First-principles data

| crystal | space group | system | experiment | functional | remark | mean atomic volume [Å3/atom] |
|---|---|---|---|---|---|---|
| Pt4Ni3 | No. 146 | ferromagnetic order | - | HSE12s | doubtful | 14.3 |
| LaIr2Zn2 | No. 139 | - | - | SevenNet-l3i5 (machine-learned potential) | - | 19.1 |
| Sr2CaGa2As4 | C2/m | -3.6% biaxial strain in the (001) plane | - | DFT (r2SCAN) | - | 24.0 |
| PdO2F2 | No. 2 | +0.8% (100) biaxial strain | - | r²SCAN+D3(BJ) | - | 12.5 |
| HfTa3W4 | P4/mmm | - | - | SG4 | - | 16.9 |
| 1T-TiTe2 | No. 164 | -1% axial strain in the [11-20] direction | unstrained TiTe2 (P-3m1): volume = 26.76 Å³/atom (diffraction) | rVV10 | - | 27.8 |
| VMoP2 | No. 194 | - | - | DFT (r2SCAN) | - | 13.8 |
| CoPt4 | No. 139 | +0.8% (001) biaxial strain | - | MACE-MPA-0 (machine-learned potential) | - | 15.0 |
| RhN2 | Pnnm | - | - | DFT-PBEsol | - | 9.0 |
| Zn2Ga3AlO8 | No. 166 | - | - | DFT (r2SCAN) | - | 10.1 |
| NaIn2Cl3 | No. 71 | - | - | DFT-PBEsol | - | 27.6 |
| SrAg4 | No. 139 | -0.8% (100) biaxial strain | - | DFT-PBEsol | - | 22.3 |